Task: estimate the r2SCAN result for ordered Sn1.25Si0.75Pb [#156] (ε_biax = -1.5% in the (11-20) plane).
Answer: lattice constant a 4.471 Å, lattice constant c 22.20 Å, density 6.426 g/cm³, mean distance to the nearest neighbour 2.697 Å, shortest distance from Pb to its first shell of neighbours 2.689 Å and longest distance from Pb to its first shell of neighbours 2.966 Å

Task: estimate the HSE06 result for CdPb5Se3Te3 [#156] (ε_biax = -4.5% in the (11-20) plane).
Answer: lattice constant a 4.341 Å, lattice constant c 20.69 Å, density 8.323 g/cm³, mean distance to the nearest neighbour 2.918 Å, shortest distance from Pb to its first shell of neighbours 2.881 Å and longest distance from Pb to its first shell of neighbours 3.266 Å

Task: estimate the r2SCAN result for Sn2Fe2Ag4Se7S [#6].
Answer: lattice constant a 6.883 Å, lattice constant b 8.192 Å, lattice constant c 7.332 Å, density 5.484 g/cm³, mean distance to the nearest neighbour 2.465 Å and β of the conventional cell 90.44 °

Task: estimate the r2SCAN result for CoZr2Si2 [#12] (-0.75% [001] uniaxial strain).
Answer: lattice constant a 9.903 Å, lattice constant b 3.880 Å, lattice constant c 9.368 Å, density 6.243 g/cm³, mean distance to the nearest neighbour 2.461 Å and shortest distance from Co to its first shell of neighbours 2.259 Å

Q: What does r²SCAN+D3(BJ) give for Pt2TiSSe5 [#156] (ε_biax = +1% in the (0001) plane)?
A: The lattice constant a is 3.675 Å, the lattice constant c is 16.39 Å, the density is 7.494 g/cm³, the mean distance to the nearest neighbour is 2.509 Å, the shortest distance from Pt to its first shell of neighbours is 2.430 Å and the longest distance from Pt to its first shell of neighbours is 2.503 Å.

Q: What does r2SCAN give for HfAg2Cs2Se4 [#21]?
A: The lattice constant a is 6.334 Å, the lattice constant b is 14.49 Å, the lattice constant c is 6.314 Å, the density is 5.593 g/cm³ and the mean distance to the nearest neighbour is 2.827 Å.

Q: What does PBEsol give for Ga4Co4Fe4NbTa3 [#215] (ε_biax = +1.5% in the (111) plane)?
A: The lattice constant a is 5.898 Å, the density is 11.12 g/cm³, the mean distance to the nearest neighbour is 2.507 Å, the shortest distance from Ga to its first shell of neighbours is 2.502 Å, the longest distance from Ga to its first shell of neighbours is 2.573 Å and the strain normal to the (111) plane is -1.061 %.

Q: What does r2SCAN give for ordered Rb2Al2.5In0.5 [#44]?
A: The lattice constant a is 6.411 Å, the lattice constant b is 15.88 Å, the lattice constant c is 6.532 Å, the density is 2.955 g/cm³, the mean distance to the nearest neighbour is 3.051 Å and the shortest distance from In to its first shell of neighbours is 2.723 Å.

Q: What does HSE06+D3 give for C8H10 [#14] (P = 2 GPa)?
A: The lattice constant a is 5.245 Å, the lattice constant b is 13.79 Å, the lattice constant c is 8.481 Å, the density is 1.285 g/cm³, the mean distance to the nearest neighbour is 1.102 Å and the shortest distance from H to its first shell of neighbours is 1.079 Å.
Experimentally, C8H10 (P21/c) has a = 5.614, b = 14.97 Å (160 K, X-ray diffraction, on the paper's own axes).

Q: What does HSE06 give for tetragonal strontium hafnate?
A: The lattice constant a is 5.731 Å, the lattice constant c is 8.254 Å, the density is 7.697 g/cm³ and the mean distance to the nearest neighbour is 2.176 Å.
As measured, SrHfO3 (orthorhombic perovskite, Pnma) has a density of 7.6 g/cm³.

Task: estimate the HSE06 result for Sr3Ca3HfO8 [C2/m].
Answer: lattice constant a 9.847 Å, lattice constant b 9.855 Å, lattice constant c 6.904 Å, density 4.780 g/cm³, mean distance to the nearest neighbour 2.288 Å and β of the conventional cell 134.3 °

Q: What does r2SCAN give for beta-dichromium nitride [#162] (P = 12 GPa)?
A: The lattice constant a is 4.706 Å, the lattice constant c is 4.335 Å, the density is 7.071 g/cm³, the mean distance to the nearest neighbour is 1.893 Å, the shortest distance from N to its first shell of neighbours is 1.886 Å and the longest distance from N to its first shell of neighbours is 1.916 Å.
In experiments on Cr2N (P-31m) at ambient pressure, the density is 6.51 g/cm³ (X-ray density). In experiments on Cr2N (hexagonal, P-31m) at ambient pressure, a = 4.76, c = 4.438 Å.

Task: estimate the r2SCAN result for InIr2B [#63].
Answer: lattice constant a 2.924 Å, lattice constant b 13.11 Å, lattice constant c 5.772 Å, density 15.31 g/cm³, mean distance to the nearest neighbour 2.363 Å and shortest distance from In to its first shell of neighbours 2.870 Å

Q: What does r2SCAN give for Sn2Ni2SrBa [#8]?
A: The lattice constant a is 12.48 Å, the lattice constant b is 4.418 Å, the lattice constant c is 5.867 Å, the density is 6.048 g/cm³, the mean distance to the nearest neighbour is 2.666 Å and the β of the conventional cell is 100.2 °.

Q: What does PBEsol give for Ge2N2O [#36] (-1% [010] uniaxial strain)?
A: The lattice constant a is 9.365 Å, the lattice constant b is 5.725 Å, the lattice constant c is 5.127 Å, the density is 4.573 g/cm³, the mean distance to the nearest neighbour is 1.790 Å and the shortest distance from Ge to its first shell of neighbours is 1.766 Å.
When Ge2N2O (Cmc21) is measured, a = 9.312, b = 5.755, c = 5.105 Å (diffraction, on the paper's own axes).

Q: What does r2SCAN give for Al2B3As3Sb2 [Imm2] (+1% uniaxial strain along [010])?
A: The lattice constant a is 3.705 Å, the lattice constant b is 3.796 Å, the lattice constant c is 27.47 Å, the density is 4.767 g/cm³, the mean distance to the nearest neighbour is 2.250 Å and the shortest distance from Al to its first shell of neighbours is 2.417 Å.